Calculated properties

According to LDA, orthorhombic ZrCoZn (Cmcm) (-0.8% uniaxial strain along [001]) has a volume of 14.4 Å³ per atom. According to LDA, monoclinic BiGaO<sub>3</sub> (Cm) (remark: doubtful) has a volume of 12.5 Å³ per atom. According to PBEsol, tetragonal Sc<sub>4</sub>In<sub>2</sub>O (I4/mmm) has a volume of 19.9 Å³ per atom. According to PBEsol, tetragonal LaCuAu<sub>2</sub> (I4/mmm) has a volume of 20.6 Å³ per atom. According to PBEsol, orthorhombic CoPdNi<sub>4</sub> (Cmmm) (+1.5% biaxial strain in the (001) plane) has a volume of 11.3 Å³ per atom. According to SevenNet-l3i5 (machine-learned potential), orthorhombic InRuIrSn (Imm2) has a volume of 17.2 Å³ per atom. At the r²SCAN level, orthorhombic GaAl<sub>3</sub>PAs<sub>3</sub> (Amm2) (+1.5% biaxial strain in the (001) plane) shows a volume of 22.6 Å³ per atom. At the LDA level, orthorhombic CaPb<sub>2</sub>Te<sub>3</sub> (Immm) shows a volume of 31.7 Å³ per atom. According to HSE06+D3(BJ), AsFCl2 (Cm, #8) (pressurized to 4.5 GPa) has a volume of 20.3 Å³ per atom. At the PBEsol level, Pr2Co3CuB4 (C222) shows a volume of 12.1 Å³ per atom. According to PET-OMAD-S (machine-learned potential), Cu3Au-type VIr<sub>3</sub> has a volume of 13.6 Å³ per atom. When VIr3 (Pm-3m) is measured, the volume is 13.83 Å³/atom (diffraction). At the r2SCAN+SOC level, monoclinic AuGa<sub>2</sub>AlSb<sub>4</sub> (C2/m) shows a volume of 24.0 Å³ per atom. According to r²SCAN, hexagonal Pd2Ge (P-62m) has a volume of 15.0 Å³ per atom. At the PBEsol level, tetragonal Hf<sub>3</sub>RuCd<sub>2</sub> (P4/mmm) shows a volume of 19.2 Å³ per atom. According to r²SCAN, cubic Pd<sub>7</sub>Cu (Fm-3m) has a volume of 14.5 Å³ per atom. According to PET-MAD-S 1.6 (machine-learned potential), cubic LiCdIrH<sub>6</sub> (F-43m) has a volume of 8.5 Å³ per atom. At the r2SCAN+rVV10 level, HfZrSnTe6 (P3m1) shows a volume of 31.7 Å³ per atom. According to r²SCAN, Fr4Na4Te3Se (I4mm) has a volume of 40.2 Å³ per atom. According to OFR2, In4AsP3 (Pm-3m) (-2% uniaxial strain along [110]) has a volume of 20.9 Å³ per atom. At the Stillinger-Weber (force field) level, orthorhombic Hg<sub>3</sub>CdSe<sub>2</sub>Te<sub>2</sub> (Pmm2) shows a volume of 30.8 Å³ per atom. According to HISS, orthorhombic MgVO<sub>3</sub> (Cmcm) (-3% uniaxial strain along [001]) has a volume of 13.5 Å³ per atom. As measured, unstrained MgVO3 (Cmmm) has a volume of 13.88 Å³/atom (diffraction). At the HSE06 level, LaAl2Si2 (P-3m1) shows a volume of 21.6 Å³ per atom. At the PBEsol level, cadmium thiogallate (CdGa<sub>2</sub>S<sub>4</sub>) shows a volume of 22.2 Å³ per atom. In experiments on it, the volume is 22.37 Å³/atom (diffraction). At the PBEsol level, tetragonal Ba<sub>3</sub>Sc<sub>2</sub>O<sub>6</sub> (I4/mmm) shows a volume of 16.3 Å³ per atom. At the PET-OMAD-S (machine-learned potential) level, AlBNAs (R3m) (-2% biaxial strain in the (11-20) plane) shows a volume of 12.0 Å³ per atom. At the PBEsol level, hexagonal Y<sub>3</sub>PtAl<sub>3</sub>Sn<sub>2</sub> (P-62m) shows a volume of 21.4 Å³ per atom. According to r²SCAN, Bi2WO6 (Aea2) has a volume of 14.0 Å³ per atom. Experiment gives Bi2WO6 (Pca21) a volume of 13.53 Å³/atom (296 K, diffraction). At the LDA level, trigonal Al<sub>2</sub>AsSb (P3m1) (-2.4% biaxial strain in the (10-10) plane) shows a volume of 24.5 Å³ per atom. At the MEAM (force field) level, orthorhombic MnCo (Pmma) (at 4 GPa) shows a volume of 11.2 Å³ per atom. At the PBEsol level, hexagonal lead telluride (P6<sub>3</sub>/mmc) (-2.4% biaxial strain in the (11-20) plane) shows a volume of 33.4 Å³ per atom. In experiments on unstrained PbTe (Fm-3m), the volume is 33.73 Å³/atom (diffraction). At the HISS level, Ga2Al2TeS3Se2 (P1) shows a volume of 24.8 Å³ per atom. According to rSCAN, V2Tl (I4/mmm) has a volume of 16.3 Å³ per atom.